rhombohedral ZnMo<sub>3</sub>Ta<sub>3</sub>Ge [R3], +2.4% uniaxial strain along [0001] by PBEsol => density of states within about 0.2 eV of the Fermi level 0.821 states/eV per atom
FePt [P-6m2], at 8 GPa by PBEsol => density of states within about 0.2 eV of the Fermi level 0.742 states/eV per atom, mean Fermi velocity 4.212 10⁵ m/s, spin polarisation near the Fermi level -42.28 %, largest spin moment on one atom 2.757 μB [observed: FePt (chemically ordered) at ambient pressure: ordered moment = 2.8 μB (for Fe, neutron diffraction)]
tetragonal FeCaF<sub>4</sub> [I4/mcm] by CHGNet 0.3.0 (machine-learned potential) => volume 13.4 Å³ per atom
tetragonal copper dialuminide (CuAl<sub>2</sub>) [I4/mmm], on the lattice of RuAl2 by PBEsol => mean distance to the nearest neighbour 2.577 Å, mean distance from the Cu site to its 14 nearest neighbours 2.776 Å
Pb2ZrNbO6 [P4/mmm], started as Pmmm by SevenNet-0 (machine-learned potential) => volume 14.4 Å³ per atom
HgMgHF₃ [Cmcm, No. 63] by PBEsol => formation energy -1.84 eV per atom
rhombohedral silver antimonate (AgSbO<sub>3</sub>) [R-3], on the lattice of NaSbO3 by r2SCAN => mean electron effective mass 0.24 electron masses
TiWS3Se [P3m1], +1.5% biaxial strain in the (0001) plane, other dimensions held by PBE+D3(BJ) => energy relative to the unstrained cell 5.673 meV/atom, mean in-plane stress, positive in tension 3.380 GPa
hexagonal-diamond germanium [P6<sub>3</sub>/mmc], +1.2% biaxial strain in the (10-10) plane by Tersoff (force field) (remark: without LO-TO splitting) => highest zone-center phonon frequency 327 cm⁻¹ [observed: unstrained Ge (4-layer polytype, P63/mmc): highest zone-centre phonon = 299 cm⁻¹ (powder, Raman)]
monoclinic Ta<sub>2</sub>YLuO<sub>8</sub> [P2] by SevenNet-l3i5 (machine-learned potential) => volume 12.6 Å³ per atom
tetragonal ZnCdMg<sub>6</sub>O<sub>8</sub> [P4/mmm], +2% uniaxial strain along [001] by PBEsol => mean electron effective mass 0.26 electron masses
rhombohedral GeGa<sub>2</sub>Se<sub>4</sub> [R-3m] by r2SCAN+rVV10 (remark: doubtful: it includes the strain energy of another functional's geometry) => formation energy -0.42 eV per atom
tetragonal Pt<sub>2</sub>FeMn [P4/mmm] by PBE (remark: not the ground state) => density 14.35 g/cm³, mean distance to the nearest neighbour 2.695 Å, lattice constant a 2.804 Å, lattice constant c 7.374 Å, mean distance from the Pt site to its 12 nearest neighbours 2.740 Å
tetragonal Pt<sub>2</sub>Fe [I4/mmm], on the lattice of FeNi2 by PBE => density of states within about 0.2 eV of the Fermi level 0.989 states/eV per atom, mean Fermi velocity 4.410 10⁵ m/s, spin polarisation near the Fermi level 22.00 %, largest spin moment on one atom 2.105 μB
TiNi [P4/nmm] by PBE => formation energy -0.31 eV per atom [observed: TiNi (B2, Pm-3m): formation enthalpy = -68 kJ/mol, or -0.35 eV/atom]
tetragonal SnHfS<sub>4</sub> [P-4m2] by PBE+SOC (remark: doubtful) => density of states within about 0.2 eV of the Fermi level 0.095 states/eV per atom
hexagonal boron nitride, +1.6% uniaxial strain along [1-100] by r2SCAN (remark: doubtful) => hole mass (harmonic mean over directions) 1.032 m_e
InAlSb2 [P3m1], +1.5% uniaxial strain along [11-20] by PET-MAD-S 1.6 (machine-learned potential) => volume 32.4 Å³ per atom
tetragonal NbHfSr<sub>2</sub>O<sub>6</sub> [P4/mmm] by rSCAN => density of states within about 0.2 eV of the Fermi level 0.271 states/eV per atom
bcc indium by PBEsol => volume 26.0 Å³ per atom [observed: In (I4/mmm): volume = 25.49 Å³/atom (diffraction)]
Ta3MoSe6 [R3] by PBE (remark: doubtful: it includes the strain energy of another functional's geometry) => formation energy -0.42 eV per atom
trigonal Be<sub>2</sub>HgCdS<sub>4</sub> [P3m1] by PBE (remark: doubtful) => mean electronic relative permittivity 6.481, long-wavelength refractive index (mean over directions) 2.546
Heusler Ru2TiSn [Fm-3m], on the lattice of Ru2FeSn by PBEsol => bulk modulus 269 GPa
orthorhombic AlGa<sub>2</sub>As<sub>2</sub>Sb [Imm2] by PBE0@PBE => calculated smallest direct gap 1.728 eV
cubic Sc<sub>3</sub>BSn [Pm-3m], -2% uniaxial strain along [111] by LDA (remark: without LO-TO splitting) => highest zone-center phonon frequency 490 cm⁻¹
HgCdSTe [P3m1], +0.75% uniaxial strain along [11-20] by HSE03 (remark: doubtful: the step to a band edge, which was taken from another method's bands, may not hold here) => calculated band gap 0.15 eV
orthorhombic tridymite (silica) [C222<sub>1</sub>], -1.2% uniaxial strain along [100] by non-SCC DFTB (tight binding) => volume 13.7 Å³ per atom [observed: unstrained SiO2 (C2221): volume = 15.08 Å³/atom (diffraction)]
cadmium iodide (CdI<sub>2</sub>), atomically thin sheet by PBEsol+D3(BJ)+SOC => lowest optical phonon at the zone centre (negative if imaginary) 27.45 cm⁻¹
rhombohedral copper(I) sulfide (Cu<sub>2</sub>S) [R-3m] by GLLB-SC => calculated band gap 2.60 eV [observed: Cu2S (phase not stated): band gap = 1.16 eV]
cubic Ag<sub>6</sub>NBr<sub>3</sub> [Fm-3m] by PBE+D4 => formation energy 0.19 eV per atom
orthorhombic Cd<sub>3</sub>Zn<sub>3</sub>STe<sub>5</sub> [Pmmm] by r2SCAN (remark: doubtful) => density of states within about 0.4 eV of the Fermi level 0.248 states/eV per atom
2H-silicon carbide, -0.5% uniaxial strain along [0001] by PBEsol => volume 10.3 Å³ per atom [observed: unstrained SiC (P63mc): volume = 10.34 Å³/atom (diffraction)]